Compound; Space group; System; Functional; Remark; Result; observed
PbZrO3; R-3; uniaxial strain ε = +1% along [0001]; hybrid DFT (HSE06); doubtful: it relaxed to a cell whose proportions differ from the given one's by over 8%; "theoretical minimum direct band gap 4.902 eV; hole effective mass (harmonic mean over directions) 0.681 m_e; E_strain 0.355 meV atom⁻¹; σ (uniaxial, tension positive) 0.073 GPa"; -
Cu8GaGe2; Immm; -; hybrid DFT (HSE06); -; heat of formation -0.03 eV/atom; -
Ni3GeSe4; Pc; -; hybrid DFT (HSE06); -; theoretical band gap 0.00 eV; -
NbMoCo; Cm; -; rev-vdW-DF2; -; near-Fermi-level density of states (DOS, window half-width ≈ 0.4 eV) 1.050 states/eV per atom; -
Sr3Zn4Si2; C2/m; -; SG4; -; near-Fermi-level density of states (DOS, window half-width ≈ 0.2 eV) 0.479 states/eV per atom; -
Cu7PtIn; Imm2; -; DFT (r2SCAN); -; volume per atom 13.0 Å3/atom; -
Ba2GaTe4; P21/m; -; PET-OMAD-S (machine-learned potential); -; volume per atom 35.4 Å3/atom; -
Sn3S3Se2Te; P3m1; -; rev-vdW-DF2; -; near-Fermi-level density of states (DOS, window half-width ≈ 0.2 eV) 0.195 states/eV per atom; -
CuFe2Se4; C2/m; -; hybrid DFT (HSE06); -; "near-Fermi-level density of states (DOS, window half-width ≈ 0.2 eV) 0.313 states/eV per atom; spin polarization near the Fermi level 86.99 %; highest spin moment of any atom 3.270 Bohr magnetons"; -
Ag2NiGeSe4; I-4; ferromagnetic configuration; HISS; -; highest spin moment of any atom 1.613 Bohr magnetons; -
InAl5SbAs5; P3m1; at 1 GPa; hybrid DFT (HSE06); -; "lowest photon energy hν with α ≥ 10 μm⁻¹ 3.237 eV; R(589 nm) 27.16 %; optical constant n at 589 nm 3.176; extinction coefficient k at 589 nm 0.029; optical constant n at 193 nm 1.697; extinction coefficient k at 193 nm 2.819"; -
TiGaF6; R-3; -; DFT (r2SCAN); -; "near-Fermi-level density of states (DOS, window half-width ≈ 0.2 eV) 0.661 states/eV per atom; spin polarization near the Fermi level 100 %; highest spin moment of any atom 0.791 Bohr magnetons"; -
Pb2MgSe3; Immm; -; SCAN+rVV10; -; volume per atom 26.2 Å3/atom; -
TiFe4In; F-43m; (111) biaxial strain, ε = +1.6%; DFT (PBEsol); doubtful; "near-Fermi-level density of states (DOS, window half-width ≈ 0.2 eV) 0.693 states/eV per atom; spin polarization near the Fermi level 7.22 %; highest spin moment of any atom 1.777 Bohr magnetons; magnetocrystalline anisotropy energy E_MCA (positive favors an easy axis) 0.001 meV atom⁻¹; magnetocrystalline anisotropy energy density (positive for an easy axis) 0.010 MJ/m³; orbital contribution to the magnetic moment of the most magnetic element 0.045 Bohr magnetons"; -
Hf4Fe3Ir; P4/mmm; -; DFT (r2SCAN); -; incompressibility 169 GPa; -
IrCo3Ni; Imm2; (010) biaxial strain, ε = -1%; hybrid DFT (HSE06); -; theoretical band gap 0.00 eV; -
RuNi6Ag3; P3m1; -; MACE-MPA-0 (machine-learned potential); -; "Hill-averaged shear modulus GH 53.79 GPa; Young's modulus (Voigt–Reuss–Hill average) 144.2 GPa; elastic modulus C11 260.5 GPa; elastic modulus C12 132.7 GPa; elastic modulus C13 84.73 GPa; elastic modulus C33 238.0 GPa"; -
Cs3AuGe4; Pmmn; -1% uniaxial strain along [010]; DFT (r2SCAN); -; volume per atom 36.5 Å3/atom; unstrained Cs3AuGe4 (Pmmn): volume = 35.69 Å³/atom (diffraction)
MoB4; Immm; -; PET-OMat-S (machine-learned potential); -; "Hill-averaged shear modulus GH 222.0 GPa; Young's modulus (Voigt–Reuss–Hill average) 513.1 GPa; isotropic Poisson ratio (VRH) 0.156; longitudinal wave velocity of the polycrystalline aggregate 10.04 km/s; shear sound speed (polycrystalline) 6.410 km/s; ΘD (elastic) 1025 K"; -
BaSiO3; R-3m; (0001) biaxial strain, ε = +1.5%; DFT (PBEsol); -; electron effective mass 0.40 m_e; -
TiSi; Cmmm; -; DFT (r2SCAN); -; volume per atom 14.4 Å3/atom; -
RbScGaF7; Immm; -; DFT (PBEsol); -; "lowest photon energy hν with α ≥ 10 μm⁻¹ 6.662 eV; R(589 nm) 5.324 %; optical constant n at 589 nm 1.600; extinction coefficient k at 589 nm 0.000; optical constant n at 193 nm 1.962; extinction coefficient k at 193 nm 0.109"; -
C6H16CoN10O8; P-1; (001) biaxial strain, ε = +2.4%; PBEsol+DMFT; -; "largest local d moment surviving at long times in the paramagnet 2.885 Bohr magnetons; maximum short-time (τ = 0) d-shell moment 2.905 Bohr magnetons"; -
H4GeNCl3; R3; -; rev-vdW-DF2; doubtful: it relaxed to a cell whose proportions differ from the given one's by over 8%; volume per atom 17.0 Å3/atom; -